| Formula | Space group | Case | measured | Functional | Result |
|---|---|---|---|---|---|
| 2H-SiC | - | - | density = 3.18 g/cm³ (α (2H), single crystal, whiskers), a = 3.076, c = 5.058 Å (2H) | GGA-PBEsol | mass density 3.221 g cm⁻³; nearest-neighbor distance averaged over all atoms 1.883 angstrom; cell parameter a 3.075 angstrom; unit cell dimension c 5.047 angstrom; minimum Si–neighbor distance d_min 1.883 angstrom |
| CaAl6 | Pm-3m, #221 | - | - | r²SCAN | mass density 1.469 g cm⁻³; nearest-neighbor distance averaged over all atoms 2.731 angstrom; cell parameter a 6.112 angstrom; average distance from the Al site to its 5 nearest neighbors 2.566 angstrom |
| LiMg | Cmme, #67 | superlattice period 2 + 2 | - | GGA-PBEsol | mass density 1.277 g cm⁻³; nearest-neighbor distance averaged over all atoms 2.915 angstrom; cell parameter a 4.753 angstrom; lattice parameter b 4.774 angstrom; unit cell dimension c 7.161 angstrom; average distance from Mg to its 12 nearest neighbors 3.152 angstrom |
| GaInN2 | R3m, #160 | - | - | GGA-PBEsol | mass density 6.604 g cm⁻³; nearest-neighbor distance averaged over all atoms 1.992 angstrom; cell parameter a 3.347 angstrom; unit cell dimension c 16.53 angstrom; average distance from the In site to its 4 nearest neighbors 2.117 angstrom |
| AgCuPt | F-43m, #216 | - | - | GGA-PBEsol | mass density 12.53 g cm⁻³; nearest-neighbor distance averaged over all atoms 2.508 angstrom; cell parameter a 5.792 angstrom; average distance from the Pt site to its 4 nearest neighbors 2.508 angstrom |
| LiBaBi | P63/mmc, #194 | - | a = 4.992 Å (single crystal, 200 K, single-crystal X-ray diffraction) | GGA-PBEsol | mass density 6.090 g cm⁻³; nearest-neighbor distance averaged over all atoms 3.130 angstrom; cell parameter a 4.972 angstrom; unit cell dimension c 8.997 angstrom; average distance from the Bi site to its 3 nearest neighbors 2.871 angstrom |
| B2 RuAl | Pm-3m | - | density = 7.87 g/cm³ (CsCl type (B2), theoretical density), a = 2.992 Å (diffraction) | GGA-PBEsol | mass density 8.070 g cm⁻³; nearest-neighbor distance averaged over all atoms 2.577 angstrom; cell parameter a 2.976 angstrom; average distance from the Ru site to its 8 nearest neighbors 2.577 angstrom |
| L12 Ni3Ge | Pm-3m, #221 | - | a = 3.57 Å (ordered Cu3Au type) | GGA-PBEsol | mass density 9.423 g cm⁻³; nearest-neighbor distance averaged over all atoms 2.493 angstrom; cell parameter a 3.526 angstrom; average distance from the Ge site to its 12 nearest neighbors 2.493 angstrom |
| ScGaAl2N4 | I-4, #82 | - | - | GGA-PBEsol | mass density 4.025 g cm⁻³; nearest-neighbor distance averaged over all atoms 1.929 angstrom; cell parameter a 4.548 angstrom; unit cell dimension c 8.964 angstrom; average distance from the Sc site to its 4 nearest neighbors 2.069 angstrom |
| BeTiSi | P63/mmc, #194 | - | - | GGA-PBEsol | mass density 3.799 g cm⁻³; nearest-neighbor distance averaged over all atoms 2.292 angstrom; cell parameter a 3.660 angstrom; unit cell dimension c 6.403 angstrom; average distance from the Ti site to its 12 nearest neighbors 2.651 angstrom |
| NbW | P4/mmm, #123 | superlattice period 3 + 3 | - | GGA-PBEsol | mass density 13.95 g cm⁻³; nearest-neighbor distance averaged over all atoms 2.765 angstrom; cell parameter a 3.197 angstrom; unit cell dimension c 9.670 angstrom; average distance from Nb to its 8 nearest neighbors 2.799 angstrom; average distance from W to its 8 nearest neighbors 2.754 angstrom |
| Pb2CdSTe2 | P-3m1 | - | - | GGA-PBEsol | mass density 7.897 g cm⁻³; nearest-neighbor distance averaged over all atoms 2.984 angstrom; cell parameter a 4.337 angstrom; unit cell dimension c 10.51 angstrom; average distance from the Cd site to its 6 nearest neighbors 3.001 angstrom |
| Ta2CSi | Pmm2, #25 | - | - | r²SCAN | mass density 11.56 g cm⁻³; nearest-neighbor distance averaged over all atoms 2.357 angstrom; cell parameter a 2.894 angstrom; lattice parameter b 3.085 angstrom; unit cell dimension c 6.464 angstrom; average first-shell bond length around the Ta site 2.239 angstrom |
| MgAl2O4 spinel | Fd-3m, #227 | - | density = 3.6 g/cm³ (spinel, 298 K), a = 8.08 Å (spinel, 299 K, X-ray diffraction) | GGA-PBEsol | mass density 3.542 g cm⁻³; nearest-neighbor distance averaged over all atoms 1.928 angstrom; cell parameter a 8.111 angstrom; average distance from the Mg site to its 4 nearest neighbors 1.945 angstrom |
| Na2Li | I4/mcm, #140 | - | - | GGA-PBEsol | mass density 0.923 g cm⁻³; nearest-neighbor distance averaged over all atoms 3.258 angstrom; cell parameter a 7.798 angstrom; unit cell dimension c 6.262 angstrom; average distance from the Li site to its 10 nearest neighbors 3.284 angstrom |
| CrMo | Pm-3m | - | - | GGA-PBEsol | mass density 9.243 g cm⁻³; nearest-neighbor distance averaged over all atoms 2.585 angstrom; average distance from Cr to its 8 nearest neighbors 2.585 angstrom; average distance from Mo to its 8 nearest neighbors 2.585 angstrom |
| SnZnSe2 | P-4m2, #115 | - | - | GGA-PBEsol | mass density 4.934 g cm⁻³; nearest-neighbor distance averaged over all atoms 2.573 angstrom; cell parameter a 4.163 angstrom; unit cell dimension c 6.644 angstrom; average distance from the Sn site to its 4 nearest neighbors 2.880 angstrom |
| CaAl2Si2-type BaMg2As2 | - | - | - | GGA-PBEsol | mass density 4.211 g cm⁻³; nearest-neighbor distance averaged over all atoms 2.824 angstrom; cell parameter a 4.466 angstrom; unit cell dimension c 7.665 angstrom; average distance from the Mg site to its 4 nearest neighbors 2.705 angstrom |
| LaAl | Cmcm, #63 | - | - | GGA-PBEsol | mass density 4.890 g cm⁻³; nearest-neighbor distance averaged over all atoms 2.939 angstrom; cell parameter a 4.493 angstrom; lattice parameter b 11.67 angstrom; unit cell dimension c 4.297 angstrom; average distance from the Al site to its 2 nearest neighbors 2.624 angstrom |
| LuIn3 | Pm-3m, #221 | - | a = 4.553 Å (diffraction) | GGA-PBEsol | mass density 9.314 g cm⁻³; nearest-neighbor distance averaged over all atoms 3.199 angstrom; cell parameter a 4.524 angstrom; average distance from the Lu site to its 12 nearest neighbors 3.199 angstrom |
| zinc-blende CdTe | F-43m | +2.4% biaxial strain in the (001) plane | unstrained CdTe (F-43m): density = 5.85 g/cm³ (polycrystal, hot-pressed) | GGA-PBEsol | mass density 5.747 g cm⁻³; nearest-neighbor distance averaged over all atoms 2.826 angstrom; minimum first-shell distance around Te 2.826 angstrom; d_max from Te to its first coordination shell 2.826 angstrom; out-of-plane strain normal to (001) -3.325 % |
| rock-salt PbTe | - | - | density = 8.16 g/cm³ (altaite, 293 K), a = 6.452 Å (cubic, 298 K) | GGA-PBEsol | mass density 8.312 g cm⁻³; nearest-neighbor distance averaged over all atoms 3.222 angstrom; cell parameter a 6.444 angstrom; average distance from the Te site to its 6 nearest neighbors 3.222 angstrom |
| β-MoB | Cmcm, #63 | - | density = 8.4 g/cm³ (β), a = 3.142, b = 8.496, c = 3.072 Å (on the paper's own axes) | GGA-PBEsol | mass density 8.721 g cm⁻³; nearest-neighbor distance averaged over all atoms 2.073 angstrom; cell parameter a 3.132 angstrom; lattice parameter b 8.459 angstrom; unit cell dimension c 3.069 angstrom; average distance from the Mo site to its 7 nearest neighbors 2.342 angstrom |
| CsRbH2 | P4/mmm, #123 | - | - | GGA-PBEsol | mass density 3.192 g cm⁻³; nearest-neighbor distance averaged over all atoms 3.058 angstrom; average distance from Cs to its 6 nearest neighbors 3.060 angstrom; average distance from Rb to its 6 nearest neighbors 3.060 angstrom |
| InB3P4 | P-43m | - | - | GGA-PBEsol | mass density 3.855 g cm⁻³; nearest-neighbor distance averaged over all atoms 2.088 angstrom; cell parameter a 4.888 angstrom; average distance from In to its 4 nearest neighbors 2.344 angstrom; average distance from B to its 4 nearest neighbors 2.052 angstrom |
| SrCaZnN2 | Cmcm | - | - | GGA-PBEsol | mass density 4.258 g cm⁻³; nearest-neighbor distance averaged over all atoms 2.069 angstrom; cell parameter a 5.251 angstrom; lattice parameter b 12.59 angstrom; unit cell dimension c 5.219 angstrom; average distance from Ca to its 5 nearest neighbors 2.570 angstrom |
| NiAs-type SnCu | P63/mmc | - | a = 4.198, c = 5.096 Å (NiAs type, 298 K) | GGA-PBEsol | mass density 8.162 g cm⁻³; nearest-neighbor distance averaged over all atoms 2.743 angstrom; cell parameter a 3.289 angstrom; unit cell dimension c 7.918 angstrom; average distance from the Sn site to its 12 nearest neighbors 3.016 angstrom |
| NiAl | R-3m, #166 | - | NiAl (Pm-3m): density = 5.9 g/cm³ (298 K) | GGA-PBEsol | mass density 5.635 g cm⁻³; nearest-neighbor distance averaged over all atoms 2.417 angstrom; cell parameter a 2.706 angstrom; unit cell dimension c 23.89 angstrom; average distance from the Ni site to its 12 nearest neighbors 2.579 angstrom |
| AuCuAl2 | P2/m | - | - | GGA-PBEsol | mass density 8.754 g cm⁻³; nearest-neighbor distance averaged over all atoms 2.608 angstrom; cell parameter a 4.446 angstrom; lattice parameter b 3.022 angstrom; unit cell dimension c 4.756 angstrom; cell angle beta (conventional cell) 111.0 deg |
| Ca3Sb2 | P-3m1 | - | - | GGA-PBEsol | mass density 3.776 g cm⁻³; nearest-neighbor distance averaged over all atoms 3.148 angstrom; cell parameter a 5.228 angstrom; unit cell dimension c 6.757 angstrom; average first-shell bond length around the Ca site 3.348 angstrom |
| Ta3Ni | Pm-3m, #221 | - | - | GGA-PBEsol | mass density 15.60 g cm⁻³; nearest-neighbor distance averaged over all atoms 2.829 angstrom; cell parameter a 4.001 angstrom; average distance from the Ta site to its 12 nearest neighbors 2.829 angstrom |
| Cd3Se2Te | P-3m1, #164 | - | - | GGA-PBEsol | mass density 7.213 g cm⁻³; nearest-neighbor distance averaged over all atoms 2.851 angstrom; cell parameter a 4.045 angstrom; unit cell dimension c 10.12 angstrom; average distance from the Cd site to its 6 nearest neighbors 2.882 angstrom |